Calculated properties

Formula, Space group, experiment, Theory, Result
MgAuGa, P63/mmc, "MgAuGa (P-62m): volume = 17.62 Å³/atom (296 K, diffraction)", PBE, mean atomic volume 18.4 Å^3/atom
Na₂OsF₆, P3̄1m, -, r2SCAN+rVV10, formation enthalpy -2.44 eV/atom